{"formula": "Ga2SeS", "sg": "P-3m1", "xc": "GW (G0W0 from PBEsol)", "computed energy band gap [eV]": 2.06}
{"formula": "rock-salt HfN", "sg": "Fm-3m", "xc": "r²SCAN+SOC", "computed energy band gap [eV]": 0.00, "measured": "band gap = 0 eV (a metal, no gap)"}
{"formula": "Ge2SSe", "sg": "Cc", "xc": "HSE03", "computed energy band gap [eV]": 1.30, "measured": "Ge2SSe (alloy, Pnma): band gap = 1.38 eV (polarised absorption and photoreflectance)"}
{"formula": "cubic CsPbBr3", "case": "[111] axis strained uniaxially by +1.6%", "xc": "PBEsol", "computed energy band gap [eV]": 1.41}
{"formula": "GeSi4", "sg": "Imma", "xc": "PW91", "computed energy band gap [eV]": 0.51, "measured": "Si0.8Ge0.2 (alloy, amorphous): optical gap = 1.62 eV (film, hydrogenated (a-Si1-xGex:H), glow discharge)"}
{"formula": "rutile HfO2", "xc": "LDA", "computed energy band gap [eV]": 3.78, "measured": "HfO2 (phase not stated): band gap = 6.0 eV (gate oxide)"}
{"formula": "TiSi", "sg": "Cmmm", "case": "at 5 GPa", "xc": "PBE", "computed energy band gap [eV]": 0.00, "measured": "TiSi (Pnma) at ambient pressure: band gap = 0 eV (metallic, no gap)"}
{"formula": "HfSSe", "sg": "P3m1", "case": "under +3% shear between [1-100] and [11-20]", "xc": "HSE06", "computed energy band gap [eV]": 1.23}
{"formula": "InFeO3", "sg": "Pm-3m", "xc": "HSEsol", "computed energy band gap [eV]": 0.00}
{"formula": "Cu2AlInTe4", "sg": "I-4", "xc": "PBEsol+D3(BJ)", "computed energy band gap [eV]": 0.46}
{"formula": "wurtzite AlP", "sg": "P63mc", "case": "+2% uniaxial strain along [11-20]", "xc": "LDA (VWN)", "computed energy band gap [eV]": 1.52, "measured": "unstrained AlP (zincblende, F-43m): band gap = 2.42 eV (300 K, indirect)"}
{"formula": "MnP-type PtGe", "case": "+1% biaxial strain in (001), no Poisson relaxation", "xc": "PBE", "computed energy band gap [eV]": 0.00, "measured": "unstrained PtGe (Pnma): band gap = 0 eV (a metal, no gap)"}